C14H6Ag2N2NiO10 (P-1): calculated and measured properties

Volume: expt.: 11.12 Å³/atom (298 K, diffraction) | calculated: r²SCAN+rVV10 10.43 Å³/atom